At the PET-MAD-S 1.6 (machine-learned potential) level, cubic Sc3La in No. 225 shows an E_form of 0.11 eV/atom.

According to LDA, tetragonal SrRuO3 (monostrontium ruthenate) in No. 140 has a density of electronic states g(E) within roughly 0.2 eV on either side of the Fermi level of 0.695 states/eV per atom, a spin polarization near the Fermi level of -10.58 % and a maximum site-projected spin moment of 0.869 μ_B. Experiment gives SrRuO3 (perovskite, Pnma) an ordered moment of 1.4 μB (for Ru, neutron diffraction).

According to GGA-PBE, rhombohedral InGaPAs in No. 160 ((0001)-plane biaxial strain: +0.5%) has a strain perpendicular to the (0001) plane of -0.242 %.

According to GGA-PBE, Hf2NO in R-3m has a computed Eg of 0.00 eV.

At the GGA-PBE level, monoclinic ScAlO3 (scandium orthoaluminate) in No. 8 shows an average volume per atom of 11.5 A^3/atom. In experiments on ScAlO3 (Pnma), the volume is 9.30 Å³/atom (diffraction).

At the PBE+U level, monoclinic KLiMn3O6 in No. 5 (external pressure of 4 GPa) shows a maximum site-projected spin moment of 3.789 μ_B.

According to GGA-PBE, a freestanding sheet of Zr2SSe3 has an ionization potential of 5.75 eV.

At the rSCAN level, orthorhombic YSc2InN4 in No. 25 shows an average volume per atom of 12.5 A^3/atom.